Calculated properties

## 1T-TiTe2
HSE06+D3(BJ) results
average DOS within approximately ±0.2 eV of the Fermi level: 0.310 states/eV per atom
average Fermi velocity: 5.575 10⁵ m/s

## trigonal Ca2TeF2 (P-3m1), (11-20) plane strained biaxially by -0.5%
HSE06 hybrid DFT results
lattice parameter along the a axis: 4.165 Å
lattice constant c: 6.944 Å
density ρ: 3.892 g cm⁻³
mean nearest-neighbor separation: 2.433 Å
minimum first-shell coordination distance d_min of F: 2.266 Å
longest F bond length in the first coordination shell: 2.541 Å

## trigonal CsMnVF6 (P-31m)
GGA-PBEsol results
volume: 18.2 Å3/atom

## tetragonal MnNi3Pt (I4mm)
HSE06 hybrid DFT results
remark: not the ground state; doubtful: it includes the strain energy of another functional's geometry
ΔEf: -0.21 eV atom⁻¹

## SrPbMgH6 (P3m1), on the lattice of BaSrMgH6
N12 results
elastic tensor component C33: 45.84 GPa
elastic tensor component C44: 20.70 GPa
Poisson's ratio from the Hill-averaged bulk and shear moduli: 0.112
polycrystalline longitudinal sound velocity: 3.311 km/s
shear sound speed (polycrystalline): 2.188 km/s
Debye temperature derived from elastic moduli: 306.4 K

## cubic MnPt2Sb (Fm-3m)
r2SCAN meta-GGA results
total magnetic moment per atom: 1.15 μ_B/atom

## rhombohedral SrBi2SnO6 (R3), under biaxial strain of -2.4% in the (10-10) plane, other dimensions fixed
HSE06 hybrid DFT results
remark: doubtful: the cells may differ in a second way, such as a distortion that only some of them made, so their differences needn't come from the stated change
calculated bandgap: 4.08 eV

## triclinic CdGa2S2Se2 (P1), with the lattice vectors of MnGa2S2Se2
HSE06 hybrid DFT results
bulk modulus B: 44 GPa

## trigonal MgZn2SeTe2 (P3m1)
GGA-PBEsol results
volume: 27.6 Å3/atom

## tetragonal Co2NiIn (P4/mmm)
GGA-PBEsol results
total magnetic moment per atom: 0.74 μ_B/atom

## tetragonal TiRu5Al4 (P4/mmm), at 2.5 GPa
r2SCAN meta-GGA results
volume strain εV: -1.087 %

## tetragonal LaMnGe (P4/nmm), +2% strain along the [001] axis, no transverse cell relaxation
DFT-LDA results
energy difference ΔE with respect to the unstrained lattice: 1.874 meV atom⁻¹
axial stress under uniaxial loading (tensile positive): 1.454 GPa

## monoclinic C6H11F6N2P (P2_1/c)
TASK results
remark: doubtful
electron band mass: 4.79 m_0

## trigonal Rh7Au2 (P-31m)
r2SCAN meta-GGA results
volume: 14.8 Å3/atom

## tetragonal Cu4Cl2IBr (I-4)
PET-OMAD-S+D3(BJ) (machine-learned potential) results
volume: 20.4 Å3/atom

## trigonal RePtSe2Te2 (P-3m1)
HSE06 hybrid DFT results
total magnetic moment per atom: 0.31 μ_B/atom

## orthorhombic La3Ag2NiGa2Sn (Imm2)
DFT-LDA results
average DOS within approximately ±0.4 eV of the Fermi level: 0.691 states/eV per atom

## HgCl2 (Fm-3m)
HSE06+D3 results
volume: 23.6 Å3/atom
measured: HgCl2 (Pnma): volume = 27.37 Å³/atom (diffraction)

## rhombohedral TcF6 (R-3)
r²SCAN+D3(BJ) results
density ρ: 3.739 g cm⁻³
mean nearest-neighbor separation: 1.825 Å
lattice parameter along the a axis: 4.910 Å
lattice constant c: 13.52 Å
Tc-site bond length averaged over the 6 nearest neighbours: 1.825 Å
measured: TcF6 (Im-3m): density = 3 g/cm³

## tetragonal CsRbBa2P2 (P-4m2)
GGA-PBEsol results
electron band mass: 0.27 m_0

## trigonal MgHg2Te3 (P-3m1), with the lattice vectors of CdHg2Te3
optB88-vdW results
average DOS within approximately ±0.2 eV of the Fermi level: 0.566 states/eV per atom

## AgAl3P2Se2 (P-4m2), on the lattice of AgAl3As2Se2
PBEsol+D3(BJ) results
calculated bandgap: 1.33 eV

## orthorhombic Pb4SnSe2Te3 (Imm2)
HSE06 hybrid DFT results
ΔEf: -0.47 eV atom⁻¹

## NbRu5Al4 (P4/mmm), at 1.5 GPa
r2SCAN meta-GGA results
lattice parameter along the a axis: 3.038 Å
lattice constant c: 14.91 Å
density ρ: 8.522 g cm⁻³
mean nearest-neighbor separation: 2.599 Å
minimum first-shell coordination distance d_min of Al: 2.559 Å
longest Al bond length in the first coordination shell: 3.119 Å